[HSE] Ir1 Li1 S2 in P-3m1: volume = 15.8 A^3/atom
[DFT-LDA] ordered Cd0.2Zn0.8O in Immm, uniaxial strain ε = +4.5% along [010]: volume = 10.2 A^3/atom
[DFT-LDA] NiAs-type BaO, biaxial ε_∥ = -3%, (10-10) plane: volume = 18.9 A^3/atom
[PET-OMAD-S+D3(BJ) (machine-learned potential)] Li2CdGeSe2Te2 in Ama2: volume = 25.9 A^3/atom
[MACE-MPA-0 (machine-learned potential)] K4CdZnSn2 in C2/m: volume = 37.0 A^3/atom
[r²SCAN] La2 Sc1 Te1 in R-3m: volume = 34.3 A^3/atom
[rev-vdW-DF2] B1 P1 in P6_3/mmc, biaxial ε_∥ = -0.75%, (0001) plane: volume = 17.0 A^3/atom; vs measured: unstrained B1 P1 (F-43m): volume = 11.77 Å³/atom (diffraction)
[SevenNet-l3i5 (machine-learned potential)] C1 N3 Nb2 Ta2 in Cm, uniaxial strain ε = -2% along [100]: volume = 10.9 A^3/atom
[PET-MAD-S 1.6 (machine-learned potential)] Ta8W in I4/mmm: volume = 17.8 A^3/atom
[r²SCAN] Ge1 Si1 Ti1 in Fdd2: volume = 14.9 A^3/atom
[BEEF-vdW] B2 Pt3 Y1 in P6/mmm: volume = 14.4 A^3/atom
[r²SCAN] Ag2 Ba1 Se2 Si1 Te2 in Fmm2, uniaxial strain ε = +1% along [001]: volume = 29.4 A^3/atom